Simulation summary

Crystal, Space group, Case, Functional, Average volume per atom [Å^3/atom], experiment
ordered Cd0.2Hg0.8S, "I-4m2, No. 119", under uniaxial strain of +3% in the [110] direction, DFT (LDA), 24.8, -
Be3InPBi2, "P-6m2, No. 187", -, DFT-PBE, 22.2, -
ordered ReS1.5Te0.5, "P3m1, No. 156", -, PBE+D3(BJ), 18.6, -
Cu6Ir3Pt, P-6m2, -, PBE+D3(BJ)-ATM, 13.1, -
Al3NPAs, "P3m1, No. 156", -, DFT (LDA), 17.3, -
ordered Ta0.5Nb0.5WO4, "Pm, No. 6", -, DFT-r2SCAN, 11.4, -
Au2Pb, "Fd-3m, No. 227", -, SevenNet-0 (machine-learned potential), 22.3, volume 20.75 Å³/atom (diffraction)
Cu3TaAs2I2, "Cmm2, No. 35", P = 6 GPa, DFT-PBEsol, 21.0, -
NaLaZr2O6, Amm2, -, MACE-MPA-0 (machine-learned potential), 14.6, -
ZnCdTe2, P-4m2, -, bond-order (force field), 30.6, -
Cu3CrF6, "I4/mmm, No. 139", -, PBE+U, 13.2, -
Bi2RuFeO6, "R3, No. 146", under uniaxial strain of +0.8% in the [0001] direction, MACE-MPA-0 (machine-learned potential), 13.0, -
Cd5ZnO6, "P-6m2, No. 187", -, DFT-r2SCAN, 14.9, -
Na2LiSc3S6, "P2/m, No. 10", -, DFT-PBE, 18.6, -
rock-salt lithium chloride, -, -, SCAN, 16.7, volume 17.00 Å³/atom (diffraction)
Li2GeWSe6, "R3, No. 146", -, PET-OMat-S (machine-learned potential), 23.3, -
MgPbPt6O8, "Pm-3, No. 200", -, MACE-MPA-0 (machine-learned potential), 12.4, -
TiSiC2, "P3m1, No. 156", "P3m1-ordered, unlike-pair fraction 25%", DFT-PBE, 11.8, -
InGaSb2, P3m1, -, RPBE, 34.3, -
δ′-dititanium nitride, -, (001)-plane biaxial strain: +2%, PET-OMAD-S (machine-learned potential), 12.6, unstrained Ti2N (I41/amd): volume 12.58 Å³/atom (diffraction)
CaMnBi2, "P4/nmm, No. 129", (100)-plane biaxial strain: +2.4%, MACE-MPA-0 (machine-learned potential), 28.9, unstrained CaMnBi2 (P4/nmm): volume 28.05 Å³/atom (diffraction)
cinnabar mercury telluride, -, -, DFT-r2SCAN, 32.8, HgTe (F-43m): volume 33.85 Å³/atom (diffraction)
Sr2ZrRuO6, "C2/m, No. 12", under uniaxial strain of -1.5% in the [100] direction, DFT-PBEsol, 12.7, -
ordered Mg0.5Zn0.5S0.75Se0.25, "P3m1, No. 156", -, MACE-MPA-0 (machine-learned potential), 22.7, -